DFT results

## HfCo2PdSi4 in Pm, -1.5% biaxial strain in the (010) plane
PBE results
computed electronic band gap: 0.00 eV

## Al2HgO6Si in P-3m1, #164
rSCAN results
remark: doubtful: it includes the strain energy of another functional's geometry
formation energy from the elements: -2.22 eV/atom

## Ca2HN in P-3m1, #164, -1% strain applied along the [0001] axis
PBEsol results
strain energy E_s: 0.640 meV per atom
σ_uniaxial (tensile > 0): -1.108 GPa

## Ga-I, ε_biax = +3.6% in the (100) plane, all other strains zero
PBEsol results
remark: without LO-TO splitting
highest phonon wavenumber at q = 0 (without LO–TO splitting): 209 cm^-1
experiment: unstrained Ga (Cmce): highest zone-centre phonon 246 cm⁻¹ (Raman scattering)

## CoPd in Pm-3m, #221
EAM (force field) results
remark: doubtful: the cell is unstable against strain in DFT
C11: 142.2 GPa
C12: 165.9 GPa
C44: 88.53 GPa

## AsGa3In4P6 in Cm, #8, +2.25% shear deformation between [010] and [100]
r2SCAN results
strain energy E_s: 1.931 meV per atom
shearing stress (τ): 1.162 GPa

## LaSb2NiO6 in R3, at 7.5 GPa
PBEsol results
remark: doubtful
computed electronic band gap: 0.00 eV

## N4Nb3Ta in Pmm2, #25
PBE results
effective mass of electrons: 0.48 mₑ

## NaLaTi2S6 in P4/mmm
PBEsol results
formation energy from the elements: -1.43 eV/atom

## MgZn2O3 in C2
PBE results
volume per atom: 12.3 A^3/atom

## FeNaO4Ta in P4_322, #95
PBE+U results
lattice parameter a: 6.484 Å
c-axis length: 8.475 Å

## SnGe3Si2N8 in Pm, +2.25% shear strain between [001] and [010]
HSE06 results
computed min. direct gap: 3.716 eV

## PdTe2 in Pa-3, #205, pressurized to 2 GPa
PBEsol results
lattice parameter a: 6.552 Å
mass density: 8.539 g/cm^3
average nearest-neighbour interatomic distance: 2.706 Å
minimum distance from Te to its nearest neighbors: 2.706 Å
longest Te bond length in the first coordination shell: 2.966 Å
volume change: -2.033 %
experiment: PdTe2 (Cd(OH)2 (C6) type, P-3m1) at ambient pressure: density 8.3 g/cm³ (single crystal, X-ray density)

## InN5Sc2Y2 in R3m, #160, -0.75% strain applied along the [0001] axis
PBEsol results
lattice parameter a: 3.320 Å
c-axis length: 39.72 Å
mass density: 5.947 g/cm^3
average nearest-neighbour interatomic distance: 2.310 Å
minimum distance from Y to its nearest neighbors: 2.354 Å
longest Y bond length in the first coordination shell: 2.396 Å

## BO4V in Cmmm, #65
PBEsol results
formation energy from the elements: -1.84 eV/atom

## HfO8Ti3 in Cmmm, #65, biaxially strained by +1.5% in the (010) plane
PBEsol results
hole effective mass m_h* harmonically averaged over directions: 2.377 mₑ
strain energy E_s: 8.691 meV per atom
average in-plane normal stress (+ tensile, − compressive): 8.681 GPa

## GaInSe2 in R3m, #160
PET-OMAD-S+D3(BJ) (machine-learned potential) results
remark: without LO-TO splitting
highest phonon wavenumber at q = 0 (without LO–TO splitting): 268 cm^-1

## BAs in P63/mmc
PW91 results
density of states N(E) averaged over approximately E_F ± 0.2 eV: 0.320 states/eV per atom
Fermi velocity averaged over the Fermi surface: 11.05 10⁵ m/s
relative energy vs. the sphalerite-type polymorph: 1019 meV per atom

## GaO6Sc3 in R3, #146
LDA results
lattice parameter a: 5.200 Å
c-axis length: 13.84 Å
mass density: 4.620 g/cm^3
average nearest-neighbour interatomic distance: 1.993 Å

## GeSb2Se4 in R3m
PET-OMAD-S (machine-learned potential) results
remark: doubtful: it includes the strain energy of another functional's geometry
formation energy from the elements: -0.21 eV/atom

## spinel Cr2MgO4
PBE results
remark: not the ground state
largest local spin magnetic moment μ_spin: 2.453 μ_B
experiment: ordered moment 2.2 μB (spinel, for Cr)

## InLi2Pd in F-43m, #216
r2SCAN results
volume per atom: 16.2 A^3/atom

## AlBiFe2O6 in R3, #146
SCAN results
computed min. direct gap: 1.383 eV

## MgGaAlSe4 in I-4, at 1 GPa
r2SCAN results
volume change: -2.475 %